Simulation summary

We ran HSE06 on MnV2O2F8 (space group C2/m) (at 1 GPa) and found that its computed band gap Eg is 2.22 eV. We ran PBEsol on PbFCl-type gadolinium oxychloride (-3% uniaxial deformation along [001]) and found that its net spin moment is 2.33 μB/atom. We ran HSE06 on TaNb2MoC4 (space group P-1) (P-1 atomic arrangement) (remark: doubtful: it includes the strain energy of another functional's geometry) and found that its E_form is -0.51 eV/atom. We ran LC-ωPBE on LaPtSbO6 (space group P-31m) (remark: doubtful: it includes the strain energy of another functional's geometry) and found that its total energy with respect to the P312-ordered phase is 58.59 meV per atom. We ran r2SCAN+D3(BJ) on 4Hc-tantalum diselenide ((0001) biaxial strain, ε = +0.5%) and found that its average volume per atom is 22.2 Å³/atom. Experimentally, unstrained TaSe2 (P63mc) has a volume of 21.75 Å³/atom (diffraction). We ran HSE06 on BiTe (bismuth monotelluride) (space group Fm-3m) and found that its average volume per atom is 33.1 Å³/atom. In experiments on BiTe (Fm-3m), the volume is 33.85 Å³/atom (diffraction). When Ti2MnRh2CuGa2 (space group P-4m2) is calculated with HSE06, the average volume per atom is 13.5 Å³/atom. We ran LDA on AgTlBr2Cl2 (space group Cm) (remark: doubtful) and found that its directionally averaged hole effective mass (harmonic mean) is 1.474 m₀. We ran HSE06 on BeZnSnGeP4 (space group Ama2) and found that its average volume per atom is 19.9 Å³/atom. We ran r2SCAN on ZnAsP (space group I212121) and found that its E_form is -0.17 eV/atom. We ran PBEsol+D3(BJ) on CH3I (space group P2_1/c) and found that its directionally averaged hole effective mass (harmonic mean) is 1.504 m₀. When TiPtPb (space group F-43m) is calculated with LDA, the compression modulus is 147 GPa. We ran PBEsol+SOC on Fe2Rh4InGa (space group P4/mmm) and found that its computed band gap Eg is 0.00 eV. We ran r2SCAN+D3(BJ) on C10H6P4O4 (space group Fmmm) and found that its computed band gap Eg is 0.37 eV. When Li2Nb2Se3S (space group P3m1) is calculated with HSE06, the computed direct band gap is 1.550 eV. When B2 CoGa (space group Pm-3m) ((111) biaxial strain, ε = -0.75%) is calculated with OFR2, the average DOS within approximately ±0.2 eV of the Fermi level is 0.664 states/eV per atom, the mean magnitude of the group velocity on the Fermi surface is 2.619 10⁵ m/s, the strain energy is 2.107 meV per atom and the mean in-plane stress σ∥ (positive = tensile) is -3.085 GPa.